Simulation summary

cubic CsHgCl3 (space group Pm-3m) by PW91 => volume 31.2 Å³/atom [experimental value: volume = 32.20 Å³/atom (diffraction)]
BAlP2 (space group #156) by DFT (PBE) => volume 16.1 Å³/atom
Hf3WC4 (space group R-3m), +1.2% biaxial strain in the (11-20) plane by DFT (PBE) => volume 12.1 Å³/atom
ZrTaSi4 (space group #38) by revPBE => volume 16.1 Å³/atom
γ-titanium monohydride (space group #131), (001) in-plane biaxial strain of +2.4% by WC => volume 9.9 Å³/atom
Rb2VO3 (space group #64) by PBE+U => volume 20.6 Å³/atom
calcium titanium trioxide (space group #99) by DFT (PBEsol) => volume 11.6 Å³/atom [experimental value: CaTiO3 (Pnma): volume = 11.17 Å³/atom (diffraction)]
CrTiNbN3 (space group #164), P-3m1-ordered, unlike-pair fraction 33% by DFT (PBEsol) => volume 9.4 Å³/atom
GaAlBi2 (space group #115) by DFT (r2SCAN) => volume 32.2 Å³/atom
TiVO4 (space group #11) by MACE-MPA-0+D3(BJ) (machine-learned potential) => volume 16.7 Å³/atom
hexagonal cadmium(II) telluride by PET-OMAD-S+D3(BJ) (machine-learned potential) => volume 33.0 Å³/atom [experimental value: CdTe (F-43m): volume = 34.01 Å³/atom (diffraction)]
wurtzite carborundum, (0001) in-plane biaxial strain of -1.5% by PET-OMat-S (machine-learned potential) => volume 10.2 Å³/atom [experimental value: unstrained SiC (P63mc): volume = 10.34 Å³/atom (diffraction)]
PbCdSeTe (space group R3m), -3% uniaxial strain along [11-20] by SevenNet-0 (machine-learned potential) => volume 30.5 Å³/atom
Pt2SSeTe2 (space group Pm), -1% biaxial strain in the (001) plane by r2SCAN+rVV10 => volume 21.7 Å³/atom
TaNbP2 (space group #5), C2 configuration by PET-OMat-S (machine-learned potential) => volume 16.0 Å³/atom
K2BaMgP2O8 (space group #164), (0001) in-plane biaxial strain of -0.5% by DFT (PBEsol) => volume 13.0 Å³/atom